Computed values

Ga2Al3As5 in I-4m2, +0.8% biaxial strain in the (001) plane
functional: GGA-PBE
remark: doubtful
average high-frequency dielectric constant: 11.63
direction-averaged n(0): 3.410

Ga3Al2P4As in Cm, +3% uniaxial strain along [001]
functional: HSE06@PBE
theoretical E_gap: 1.99 eV

C5Si in P3m1, no. 156, -1.5% biaxial strain in the (0001) plane
functional: non-SCC DFTB+LJ (tight binding)
electron effective mass: 0.58 m_e

MgCdSSe in P3m1, no. 156
functional: HSE06@PBE
theoretical E_gap: 2.66 eV

BNbC2 in R3m
functional: revPBE
density of electronic states g(E) within roughly 0.2 eV on either side of the Fermi level: 0.085 states/eV per atom

sodium phosphide (Na3P) in Fm-3m, no. 225
functional: GGA-PBE
volume per atom: 21.4 Å3/atom
experimental value: Na3P (P63/mmc): volume = 23.32 Å³/atom (165 K, diffraction)

B2PSb in R3m, no. 160
functional: r2SCAN+D3(BJ)
remark: doubtful: it includes the strain energy of another functional's geometry
E_f: 0.07 eV per atom

Na2CsS3 in Amm2, no. 38
functional: GGA-PBE
theoretical E_gap: 1.28 eV